Calculated properties

MgMnInS4 in Imma | DFT (r2SCAN) | mean atomic volume: 21.0 Å^3/atom
ZnInAlTe4 in I-4 | r²SCAN+rVV10 | mean atomic volume: 32.1 Å^3/atom
Ca4OF6 in P42/nmc | DFT (r2SCAN) | mean atomic volume: 14.4 Å^3/atom
HfCuSn in P63mc | DFT (PBE) | mean atomic volume: 18.7 Å^3/atom
Ti3Fe2BeGe3 in Pmmn | r²SCAN+rVV10 | mean atomic volume: 13.9 Å^3/atom
NaAg2SI in Fmm2 | r²SCAN+rVV10 | mean atomic volume: 23.9 Å^3/atom
NaSbF6 (sodium antimony hexafluoride) in R-3 | hybrid DFT (HSE06) | mean atomic volume: 17.7 Å^3/atom; vs lab value: NaSbF6 (Fm-3m): volume 17.13 Å³/atom (diffraction)
LaLuO3 in Pnma, no spin | DFT (r2SCAN) | mean atomic volume: 14.6 Å^3/atom
CeNiPt4 in P-6m2 | DFT (r2SCAN) | mean atomic volume: 17.6 Å^3/atom
YNiSi in P4/nmm | DFT (r2SCAN) | mean atomic volume: 17.7 Å^3/atom
NbHSe2 in P63/mmc | optB88-vdW | mean atomic volume: 17.3 Å^3/atom
Mn2BeGa in Fm-3m | DFT (r2SCAN) | mean atomic volume: 12.6 Å^3/atom
AgFe2O4 in P-1 | DFT (r2SCAN) | mean atomic volume: 13.2 Å^3/atom
MnRhH2 in P4/mmm | DFT (r2SCAN) | mean atomic volume: 8.0 Å^3/atom
BaFeCu5As2 in P4/mmm | r²SCAN+rVV10 | mean atomic volume: 17.0 Å^3/atom
Li2TiTeO6 in Pnn2 | DFT (PBE) | mean atomic volume: 10.8 Å^3/atom
zinc-blende CuCl in F-43m | hybrid DFT (HSE06) | mean atomic volume: 20.2 Å^3/atom; vs lab value: volume 19.90 Å³/atom (diffraction)
RbAuF4 (rubidium tetrafluoroaurate(III)) in I4/mcm | hybrid DFT (HSE06) | mean atomic volume: 20.0 Å^3/atom; vs lab value: volume 18.86 Å³/atom (diffraction)
La2ZrS5 in C2/c | DFT (r2SCAN) | mean atomic volume: 24.0 Å^3/atom; vs lab value: La2ZrS5 (Pnma): volume 21.71 Å³/atom (100 K, diffraction)
Na3Lu4AgO8 in R-3m | hybrid DFT (HSE06) | mean atomic volume: 13.4 Å^3/atom
Li2Pd2O3 in P-1 | DFT (r2SCAN) | mean atomic volume: 11.6 Å^3/atom
Ti2O3F in Imm2 | DFT (r2SCAN) | mean atomic volume: 12.0 Å^3/atom
RbKPbBr4 in Imma | DFT (r2SCAN) | mean atomic volume: 43.5 Å^3/atom
CsK2AuO in I4/mcm | r²SCAN+rVV10 | mean atomic volume: 30.7 Å^3/atom
LaRh2As2 in P4/nmm, no spin | DFT (r2SCAN) | mean atomic volume: 18.6 Å^3/atom
NiCr2O4 (nickel(II) chromite) in Imma | r²SCAN+U | mean atomic volume: 10.3 Å^3/atom; vs lab value: NiCr2O4 (I41/amd): volume 10.22 Å³/atom (200 K, diffraction)
Rb3FeO5 in I4/mcm | DFT (r2SCAN) | mean atomic volume: 19.0 Å^3/atom
α-BaZn2As2 in Pnma | HSEsol | mean atomic volume: 22.6 Å^3/atom; vs lab value: volume 23.19 Å³/atom (diffraction)
Na2MgH4 in Cmce | DFT (r2SCAN) | mean atomic volume: 12.1 Å^3/atom
BaSrTi2O6 (BST 50/50) in Fm-3m | DFT (r2SCAN) | mean atomic volume: 12.3 Å^3/atom
TlSbO3 in I213 | r²SCAN+rVV10 | mean atomic volume: 15.7 Å^3/atom; vs lab value: TlSbO3 (P6322): volume 17.40 Å³/atom (diffraction)
Cr3V2S6Cl2 in P-3m1 | DFT (r2SCAN) | mean atomic volume: 18.0 Å^3/atom